Calculated properties

cubic HfAuCu4 [No. 216], under biaxial strain of +2% in the (001) plane by DFT (PBEsol) → near-Fermi-level density of states (DOS, window half-width ≈ 0.2 eV) 0.529 states/eV per atom, strain energy Es 9.030 meV per atom, avg. in-plane stress (+ = tension) 5.164 GPa
tetragonal BaAu2Si2 [No. 139] by optPBE-vdW → near-Fermi-level density of states (DOS, window half-width ≈ 0.2 eV) 0.388 states/eV per atom, modulus of rigidity (Hill average) 34.27 GPa, aggregate Young's modulus Y (VRH) 89.07 GPa, c11 105.0 GPa, c12 51.76 GPa, c13 59.23 GPa
trigonal Ti2Re [No. 164] by DFT (PBEsol) → near-Fermi-level density of states (DOS, window half-width ≈ 0.2 eV) 1.040 states/eV per atom, mean Fermi speed 2.960 10⁵ m/s, intraband plasma frequency ωp (isotropic average) 4.540 eV, bare in-plane plasma frequency ωp,ab 3.856 eV, intraband plasma frequency ωp (E ∥ c) 5.665 eV, orientation-averaged ρλ product 9.547 10⁻¹⁶ Ω m²
monoclinic Ba2CaNbO6 [No. 12], -4.5% uniaxial deformation along [100] by HSE06 hybrid DFT → near-Fermi-level density of states (DOS, window half-width ≈ 0.2 eV) 0.599 states/eV per atom, strain energy Es 11.95 meV per atom, applied uniaxial stress (σ > 0 for tension) -6.479 GPa
rhombohedral YNi2Ge [No. 166] by HSE06 hybrid DFT → near-Fermi-level density of states (DOS, window half-width ≈ 0.2 eV) 0.452 states/eV per atom, mean Fermi speed 6.600 10⁵ m/s, modulus of rigidity (Hill average) 44.42 GPa, aggregate Young's modulus Y (VRH) 117.4 GPa, c11 226.9 GPa, c12 88.86 GPa
orthorhombic RuPtCuAl [No. 47] by AM05 → near-Fermi-level density of states (DOS, window half-width ≈ 0.2 eV) 0.773 states/eV per atom, mean Fermi speed 3.101 10⁵ m/s
Nb3Ti2Mo [Amm2] by r2SCAN+D3(BJ) → near-Fermi-level density of states (DOS, window half-width ≈ 0.2 eV) 1.502 states/eV per atom
tetragonal W4MoAl [No. 123] by HSE06 hybrid DFT → near-Fermi-level density of states (DOS, window half-width ≈ 0.2 eV) 0.596 states/eV per atom, modulus of rigidity (Hill average) 106.8 GPa, aggregate Young's modulus Y (VRH) 283.9 GPa, c11 397.0 GPa, c12 210.7 GPa, c13 215.8 GPa
Pd, under biaxial strain of -0.75% in the (111) plane by DFT (PBEsol) → near-Fermi-level density of states (DOS, window half-width ≈ 0.2 eV) 2.168 states/eV per atom, mean Fermi speed 3.013 10⁵ m/s, intraband plasma frequency ωp (isotropic average) 7.574 eV, bare in-plane plasma frequency ωp,ab 7.698 eV, intraband plasma frequency ωp (E ∥ c) 7.321 eV, orientation-averaged ρλ product 3.977 10⁻¹⁶ Ω m² [lab value: unstrained Pd (Fm-3m): plasma energy = 5.67 eV (from infrared Drude fit, optical), plasma energy = 5.46 eV (Drude fit by eye to infrared optical constants), plasma energy = 5.5 eV]
rhombohedral BaPdZn2 [No. 166], +3.6% biaxial strain parallel to (0001), zero out-of-plane strain by optB88-vdW → near-Fermi-level density of states (DOS, window half-width ≈ 0.2 eV) 0.561 states/eV per atom, mean Fermi speed 5.263 10⁵ m/s, strain energy Es 27.22 meV per atom, avg. in-plane stress (+ = tension) 4.741 GPa
rhombohedral MnSc2O [No. 160] by DFT-LDA → near-Fermi-level density of states (DOS, window half-width ≈ 0.2 eV) 0.754 states/eV per atom, mean Fermi speed 2.473 10⁵ m/s, spin polarization near the Fermi level -17.11 %, largest local magnetic moment (spin contribution) 3.538 Bohr magnetons
hexagonal Ti3Co [No. 194] by r2SCAN meta-GGA → near-Fermi-level density of states (DOS, window half-width ≈ 0.2 eV) 1.423 states/eV per atom
TaPt [Pmma] by DFT (PBEsol) → near-Fermi-level density of states (DOS, window half-width ≈ 0.2 eV) 0.783 states/eV per atom, mean Fermi speed 4.033 10⁵ m/s, modulus of rigidity (Hill average) 121.0 GPa, aggregate Young's modulus Y (VRH) 315.7 GPa, intraband plasma frequency ωp (isotropic average) 5.403 eV, orientation-averaged ρλ product 9.172 10⁻¹⁶ Ω m²
tetragonal Mg2ZrPt3 [No. 123] by mBEEF (remark: doubtful) → near-Fermi-level density of states (DOS, window half-width ≈ 0.2 eV) 0.424 states/eV per atom
Ta2W2Ir [I4/mmm] by r2SCAN+rVV10 → near-Fermi-level density of states (DOS, window half-width ≈ 0.2 eV) 0.718 states/eV per atom
cubic TiRhCuAl [No. 216] by r2SCAN meta-GGA → near-Fermi-level density of states (DOS, window half-width ≈ 0.2 eV) 0.748 states/eV per atom, mean Fermi speed 3.079 10⁵ m/s, intraband plasma frequency ωp (isotropic average) 3.898 eV, orientation-averaged ρλ product 10.75 10⁻¹⁶ Ω m²
orthorhombic V3Ag [No. 65] by DFT-LDA → near-Fermi-level density of states (DOS, window half-width ≈ 0.2 eV) 1.074 states/eV per atom, mean Fermi speed 2.843 10⁵ m/s
LiSrZnF6 [P312], +1.5% biaxial strain in the (0001) plane by r2SCAN meta-GGA → near-Fermi-level density of states (DOS, window half-width ≈ 0.2 eV) 1.052 states/eV per atom, strain energy Es 1.583 meV per atom, avg. in-plane stress (+ = tension) 1.203 GPa
hexagonal Al5Si [No. 189] by HSE06 hybrid DFT → near-Fermi-level density of states (DOS, window half-width ≈ 0.2 eV) 0.356 states/eV per atom
tetragonal BaMgGa3 [No. 119] by WC → near-Fermi-level density of states (DOS, window half-width ≈ 0.2 eV) 0.364 states/eV per atom
Lu3Zn2Ga [P4/mmm], on the lattice of Y3Zn2Ga by optB88-vdW → near-Fermi-level density of states (DOS, window half-width ≈ 0.2 eV) 0.773 states/eV per atom
hexagonal Ti4CuGaC2 [No. 187] by optB86b-vdW → near-Fermi-level density of states (DOS, window half-width ≈ 0.2 eV) 0.721 states/eV per atom
tetragonal Au2AgAl [No. 123] by r2SCAN+D3(BJ) → near-Fermi-level density of states (DOS, window half-width ≈ 0.2 eV) 0.249 states/eV per atom
cubic TaMo [No. 227] by HSE03 → near-Fermi-level density of states (DOS, window half-width ≈ 0.2 eV) 0.686 states/eV per atom, mean Fermi speed 7.086 10⁵ m/s
TaHfInC [P-6m2] by DFT (PBEsol) → near-Fermi-level density of states (DOS, window half-width ≈ 0.2 eV) 0.302 states/eV per atom, modulus of rigidity (Hill average) 104.4 GPa, aggregate Young's modulus Y (VRH) 259.4 GPa, c11 311.6 GPa, c12 100.2 GPa, c13 103.2 GPa
hexagonal CaYPt4In2 [No. 187] by HSE12s → near-Fermi-level density of states (DOS, window half-width ≈ 0.2 eV) 0.460 states/eV per atom
hexagonal Sc2C [No. 186] by HSE06 hybrid DFT → near-Fermi-level density of states (DOS, window half-width ≈ 0.2 eV) 0.420 states/eV per atom
YCu3P [I4mm], on the lattice of YRh3P by HSE06 hybrid DFT → near-Fermi-level density of states (DOS, window half-width ≈ 0.2 eV) 0.287 states/eV per atom
NbNi6Ge [P-6m2] by vdW-DF-cx → near-Fermi-level density of states (DOS, window half-width ≈ 0.2 eV) 0.459 states/eV per atom
cubic MgHf3N4 [No. 221] by DFT (PBEsol) → near-Fermi-level density of states (DOS, window half-width ≈ 0.2 eV) 0.150 states/eV per atom
hexagonal Ti2RhPtGa2 [No. 187], under biaxial strain of +2.4% in the (0001) plane by HSE06 hybrid DFT → near-Fermi-level density of states (DOS, window half-width ≈ 0.2 eV) 0.306 states/eV per atom, strain energy Es 18.91 meV per atom, avg. in-plane stress (+ = tension) 8.572 GPa
rhombohedral SrSi [No. 166], at the lattice parameters of SrAl by DFT-LDA → near-Fermi-level density of states (DOS, window half-width ≈ 0.2 eV) 0.665 states/eV per atom, mean Fermi speed 4.941 10⁵ m/s